DFT (PBE) gives cubic FeKRb$_2$F$_6$ (remark: doubtful) a hole mass (harmonic mean over directions) of 3.141 m_e.
DFT-LDA predicts that Al$_2$GaInP$_4$ (space group Pm) (+4.5% shear strain between [001] and [100]) has a mean distance to the nearest neighbour of 2.363 Å, a shortest distance from Ga to its first shell of neighbours of 2.360 Å and a longest distance from Ga to its first shell of neighbours of 2.375 Å.
rSCAN gives SnAlPr (space group I4$_1$md) a calculated band gap of 0.00 eV.
HSE06@PBE predicts that Sn$_2$RbCsBr$_6$ (space group P4/mmm) (+1% biaxial strain in the (100) plane) has a calculated smallest direct gap of 1.017 eV.
DFT (PBE) gives CrW$_3$O$_{12}$ (space group R$\bar{3}$) (on the lattice of W3MoO12) (remark: doubtful) a mean distance to the nearest neighbour of 1.897 Å and a mean distance from the Cr site to its 6 nearest neighbours of 1.875 Å.
DFT (PBE) predicts that Nb$_4$Sb$_2$O (space group P$\bar{6}$m2) (remark: doubtful) has a density of states within about 0.2 eV of the Fermi level of 0.300 states/eV per atom.
DFT (PBEsol) gives MnSe (space group Fm$\bar{3}$m) (at 3 GPa) a lattice constant a of 5.175 Å, a density of 6.418 g/cm³, a mean distance to the nearest neighbour of 2.587 Å and a mean distance from the Mn site to its 6 nearest neighbours of 2.587 Å. In experiments on MnSe (NaCl type, Fm-3m) at ambient pressure, a = 5.46 Å. In experiments on MnSe (cubic, Fm-3m) at ambient pressure, the density is 5.59 g/cm³ (288 K).
DFT (PBEsol) gives gamma′-Ni$_2$Fe$_2$N (+2.4% biaxial strain in the (001) plane, other dimensions held) a density of states within about 0.2 eV of the Fermi level of 0.934 states/eV per atom, a spin polarisation near the Fermi level of -65.16 % and a largest spin moment on one atom of 3.101 μB.
MEAM (force field) gives Zr$_2$Ag (space group Fd$\bar{3}$m) a volume of 21.6 Å³ per atom. As measured, Zr2Ag (I4/mmm) has a volume of 21.08 Å³/atom (diffraction).
DFT (PBEsol) predicts that PdNiSi$_2$ (space group P2$_1$) (+1.5% biaxial strain in the (100) plane) has a density of states within about 0.2 eV of the Fermi level of 0.269 states/eV per atom, an energy relative to the unstrained cell of 2.832 meV/atom and a mean in-plane stress, positive in tension of 2.414 GPa.
MACE-MPA-0 (machine-learned potential) predicts that WO$_3$ (space group P4/nmm) (-4.5% biaxial strain in the (110) plane, other dimensions held) (remark: doubtful) has an energy relative to the unstrained cell of 108.9 meV/atom and a mean in-plane stress, positive in tension of -31.90 GPa.
PBE+U predicts that Ag$_2$Gd$_3$P$_4$ (space group Pnnm) has a largest spin moment on one atom of 6.880 μB.
PBE+D3(BJ) gives VTaS$_4$ (space group P$\bar{6}$m2) a density of states within about 0.2 eV of the Fermi level of 0.598 states/eV per atom, a spin polarisation near the Fermi level of -19.81 % and a largest spin moment on one atom of 0.816 μB.
DFT (PBE) gives CaB$_2$PtO$_6$ (space group R$\bar{3}$) (+0.5% biaxial strain in the (10-10) plane) an energy relative to the unstrained cell of 0.231 meV/atom and a mean in-plane stress, positive in tension of 0.993 GPa.
r2SCAN+D3(BJ) predicts that AlB$_4$N$_3$As$_2$ (space group Cm) has an electron effective mass of 0.55 electron masses.
r2SCAN meta-GGA gives Ta2Al3C4 (space group P63/mmc) a density of states within about 0.4 eV of the Fermi level of 0.125 states/eV per atom.